| compound | symmetry | system | functional | remark | result | measured |
|---|---|---|---|---|---|---|
| FeCoPt2 | I-4m2 | - | PBE | - | density ρ 15.25 g/cm³; average nearest-neighbor distance ⟨dNN⟩ 2.684 Å; unit-cell parameter a 3.796 Å; lattice constant c 7.632 Å; mean Pt-site bond distance (CN = 12) 2.689 Å | - |
| CuAu-ordered GaAlN2 | P-4m2 | - | r²SCAN | - | formation energy per atom -1.17 eV per atom | - |
| wurtzite beryllium oxide | No. 186 | under uniaxial strain of +1.5% in the [0001] direction | SevenNet-l3i5 (machine-learned potential) | - | cell volume per atom 7.1 A^3/atom | unstrained BeO (P63mc): volume 6.90 Å³/atom (diffraction) |
| FeTaO₄ (iron(III) tantalate) | No. 22 | under uniaxial strain of -0.8% in the [100] direction | PBEsol | - | largest atomic spin magnetic moment 3.685 μB; strain energy per atom 0.699 meV per atom; uniaxial stress σ (positive in tension) -2.157 GPa | unstrained FeTaO4 (P42/mnm): ordered moment 2.96 μB (for Fe, 77 K) |
| YLuTa₂O₈ | No. 3 | - | PBE | - | cell volume per atom 12.5 A^3/atom | - |
| Ta3AlC2 | P63/mmc | +1.2% biaxial strain in the (0001) plane | r²SCAN | - | unit-cell parameter a 3.126 Å; lattice constant c 19.06 Å; density ρ 12.23 g/cm³; average nearest-neighbor distance ⟨dNN⟩ 2.312 Å; d_min(Al–first shell) 2.850 Å; longest Al–X distance (X = first-shell neighbor) 3.126 Å | unstrained Ta3AlC2 (MAX phase, P63/mmc): a = 3.09, c = 19.15 Å; unstrained Ta3AlC2 (P63/mmc): density 12.2 g/cm³ (theoretical density from lattice parameters) |
| cubic BaTiO3 | Pm-3m | - | r²SCAN | doubtful | direction-averaged hole mass mh (harmonic mean) 1.191 m_e | - |
| D022 titanium trialuminide | - | under uniaxial strain of -2.4% in the [110] direction | WC | - | N(E) within ~0.2 eV of EF 0.415 states/eV per atom; mean magnitude of the group velocity on the Fermi surface 4.793 10⁵ m/s | - |
| BiAlSe₂Te | No. 160 | - | LDA | - | theoretical bandgap 0.34 eV | - |
| ordered Sn₀.₅Ge₀.₅ | No. 156 | (0001) in-plane biaxial strain of +1% | r²SCAN | - | unit-cell parameter a 4.360 Å; lattice constant c 14.27 Å; density ρ 5.410 g/cm³; average nearest-neighbor distance ⟨dNN⟩ 2.613 Å; d_min(Ge–first shell) 2.494 Å; longest Ge–X distance (X = first-shell neighbor) 2.667 Å | - |
| ScPb₂NbO₆ | No. 38 | ε_biax = +2% in the (001) plane, all other strains zero | PBE0 | - | theoretical direct gap Eg,dir 4.577 eV | unstrained ScPb2NbO6 (alloy, Pm-3m): band gap 3.2 eV (optical absorption edge) |
| TiIn3O6 | R3 | - | PBE | - | net magnetization 0.05 μB per atom | - |
| ordered HfTa₀.₅Nb₀.₅C₂ | No. 12 | (001) in-plane biaxial strain of -3% | r²SCAN | - | unit-cell parameter a 10.37 Å; b-axis lattice constant 3.114 Å; lattice constant c 5.652 Å; density ρ 12.55 g/cm³; average nearest-neighbor distance ⟨dNN⟩ 2.207 Å; d_min(Ta–first shell) 2.191 Å | - |
| YSc₂In₂N₅ | No. 8 | ε_biax = +2% in the (001) plane, all other strains zero | PBEsol | - | effective mass of electrons 0.48 m_e | - |
| NiBr₂ (nickel bromide) | - | 2D form, uniaxial strain of +1% in the sheet plane, transverse to the shortest primitive vector | PBEsol | - | largest atomic spin magnetic moment 1.335 μB; strain energy per atom 0.488 meV per atom; σ2D (uniaxial, tensile positive) 0.478 N/m | - |
| NaLiMn2S4 | Pm | -4.5% biaxial strain in the (001) plane, other dimensions held | PBE | - | average nearest-neighbor distance ⟨dNN⟩ 2.295 Å; d_min(Li–first shell) 2.377 Å; longest Li–X distance (X = first-shell neighbor) 2.419 Å | - |
| Pb₂NbZrO₆ | No. 123 | - | PBEsol | - | softest optical mode frequency at q = 0 (negative if unstable) -84.41 cm^-1 | - |
| ordered TaReSe₀.₅Te₃.₅ | No. 156 | at a pressure of 3 GPa | r²SCAN+rVV10 | - | unit-cell parameter a 3.584 Å; lattice constant c 26.16 Å; density ρ 9.736 g/cm³; average nearest-neighbor distance ⟨dNN⟩ 2.694 Å; d_min(Se–first shell) 2.524 Å; longest Se–X distance (X = first-shell neighbor) 2.524 Å | - |
| cubic NaTaO3 | Pm-3m | at 8 GPa | LDA+SOC | - | effective mass of electrons 0.37 m_e | - |
| SrLaInO₄ | No. 107 | - | HSE06 | - | theoretical bandgap 4.37 eV | - |
| PbSb₂P₂I₂ | No. 160 | - | PET-MAD-S 1.6 (machine-learned potential) | without LO-TO splitting | maximum zone-center phonon frequency (no LO-TO splitting) 285 cm^-1 | - |
| CuCoAl₂ | No. 123 | in the unit cell of TiCoAl₂ | WC | doubtful | net magnetization 0.00 μB per atom | - |
| NiSi2 | Fm-3m | +2% biaxial strain in the (111) plane, other dimensions held | PBE | - | softest optical mode frequency at q = 0 (negative if unstable) 268.1 cm^-1 | - |
| ordered In₀.₆Ga₀.₄P₀.₆As₀.₄ | No. 44 | (001) in-plane biaxial strain of +1% | PBEsol | - | longest In–X distance (X = first-shell neighbor) 2.608 Å; perpendicular strain ε⊥ along the (001) normal -1.038 % | - |